DFT results

B1 In4 P5 (R3m), same cell size and shape as Ga4BP5 | DFT-PBEsol (remark: without LO-TO splitting) | highest optical phonon frequency at Γ: 817 cm-1
Ba1 In1 Pd1 Zn1 (R3m) | HSEsol | V/N: 26 A^3/atom
fluorite-type MgF2 | hybrid DFT (HSE06) | calculated energy gap: 8.7 eV [experiment: MgF2 (P42/mnm): optical gap 11.8 eV (single crystal, approximate one-photon absorption edge)]
Sc2C (P-3m1), +1% biaxial strain in the (0001) plane, other dimensions held | DFT-PBEsol (remark: without LO-TO splitting) | highest optical phonon frequency at Γ: 460 cm-1
F6 Ga1 Pb1 Tl1 (P3) | DFT (LDA) (remark: doubtful: it relaxed to a cell whose proportions differ from the given one's by over 8%) | calculated minimum direct band gap: 3.611 eV
Ge7 Si3 Sn2 (P3m1), under +3% shear between [1-100] and [11-20] | GFN1-xTB (tight binding) | softest optical mode frequency at q = 0 (negative if unstable): 24.23 cm-1
anti-Ruddlesden-Popper Ca4Sb2O (I4/mmm) | DFT (r2SCAN) | softest optical mode frequency at q = 0 (negative if unstable): 72.28 cm-1
ordered Ga0.2Al0.8N (Immm) | hybrid DFT (HSE06) | calculated minimum direct band gap: 4.838 eV
Al1 C2 Hf4 Ti1 (P-6m2) | WC (remark: doubtful: it includes the strain energy of another functional's geometry) | E_f: -0.6 eV atom⁻¹
L10 TiAl | EAM (force field) | softest optical mode frequency at q = 0 (negative if unstable): 272.3 cm-1
Ge1 Mn2 Sn1 Sr2 (Imma) | optB88-vdW (remark: not the ground state; doubtful: it includes the strain energy of another functional's geometry) | formation energy referenced to the P4/nmm phases of SrMnSn and SrMnGe: 20.81 meV per atom
Co1 Ga1 Mo1 Rh5 (Pmmm) | DFT (LDA) (remark: doubtful: it includes the strain energy of another functional's geometry) | formation energy referenced to the P4/mmm phases of MoRh6Ga and MoCo6Ga: 12.12 meV per atom
Co2 P2 Ta1 (P-3m1) | DFT (r2SCAN) | ρ0 × λ (∥ c): 10.55 10⁻¹⁶ Ω m²
Ge1 Mo1 O4 (I4_1md) | MACE-MPA-0 (machine-learned potential) | V/N: 11 A^3/atom
MgAg2GeS4 (I-42m) | hybrid DFT (HSE06) | ρ: 4.050 g/cc | average distance from each atom to its closest neighbor: 2.344 Å | cell parameter a: 5.538 Å | lattice parameter c: 11.79 Å | average distance from the S site to its 4 nearest neighbors: 2.457 Å
Ca3 Ga6 Li1 Ru2 (R3m) | DFT-PBEsol | bulk modulus: 84 GPa
Ge4 Ir1 Pt3 Ti4 (P-43m) | PET-OMAD-S (machine-learned potential) | bulk modulus: 152 GPa
Au1 Co1 K2 O4 (Pm) | DFT-PBEsol | V/N: 18 A^3/atom
BaCu2O2 (I41/amd) | PET-OMat-S (machine-learned potential) | V/N: 17 A^3/atom [experiment: volume 16.48 Å³/atom (diffraction)]
Al3 As1 In1 P3 (P3m1) | DFT (r2SCAN) | V/N: 22 A^3/atom
Mo1 N2 Ti1 (P-6), same cell size and shape as ZrMoN2 | r²SCAN-L | electronic density of states near the Fermi level (within about 0.4 eV): 0.266 states/eV per atom
half-Heusler TaPtGa | PET-OMAD-S (machine-learned potential) | V/N: 18 A^3/atom
Na2In3Br5 (C2/m) | DFT-PBEsol | low-frequency dielectric constant: 18
In3BP2Sb2 (Cm) | DFT (r2SCAN) | average distance from the B site to its 4 nearest neighbors: 2.294 Å